Simulation summary

| compound | symmetry | case | theory | atomic volume [Å^3/atom] | experiment |
|---|---|---|---|---|---|
| Mg2AlNbO6 | Fm-3m | - | AM05 | 10.8 | - |
| Rb$_2$AgTeH | P4/mmm | - | BLYP | 33.4 | - |
| Zn$_2$PN$_3$ | Cmc2$_1$ | - | SOGGA | 10.3 | - |
| AgAlSiS$_4$ | I$\bar{4}$ | biaxial ε$_∥$ = -0.5%, (001) plane | PBEsol | 21.3 | - |
| NbAu | P2$_1$/m | - | PET-OMAD-S (machine-learned potential) | 17.2 | - |
| gamma-magnesium dihydride | - | initial space group Pca2_1 | PBEsol | 9.8 | MgH2 (P42/mnm): volume 10.27 Å³/atom (diffraction) |
| caesium bismuth bromide | P$\bar{3}$m1 | biaxial ε$_∥$ = +3%, (0001) plane | rev-vdW-DF2 | 40.7 | unstrained Cs3Bi2Br9 (P-3m1): volume 38.79 Å³/atom (diffraction) |
| TaRh$_2$Zn | P4/mmm | - | HISS | 14.6 | - |